{"formula": "lithium metaborate (LiBO2)", "sg": "Pmc21", "xc": "HSE06", "calculated band gap [eV]": 8.44, "measured": "LiBO2 (P21/c): optical gap = 7.56 eV (vacuum-UV transmission cutoff)"}
{"formula": "BaCr2O8RbTl", "sg": "R3m", "xc": "HSE06", "calculated band gap [eV]": 3.92}
{"formula": "H4O2Y3", "sg": "I4/mmm", "xc": "PBE", "calculated band gap [eV]": 0.00}
{"formula": "F12Hg3Sb2", "sg": "P-1", "xc": "HSE06", "calculated band gap [eV]": 2.68}
{"formula": "CuAlGe2As4", "sg": "I-4", "xc": "an optimally tuned hybrid with spin-orbit coupling", "calculated band gap [eV]": 0.79}
{"formula": "MoNbTe4", "sg": "Pm", "xc": "rev-vdW-DF2", "calculated band gap [eV]": 0.00}
{"formula": "LuInGa2O6", "sg": "P-1", "case": "start: r²SCAN", "xc": "GW (G0W0@r2SCAN)", "calculated band gap [eV]": 4.63}
{"formula": "CaPb3Cl4F4", "sg": "P4mm", "xc": "HSE06", "calculated band gap [eV]": 4.78}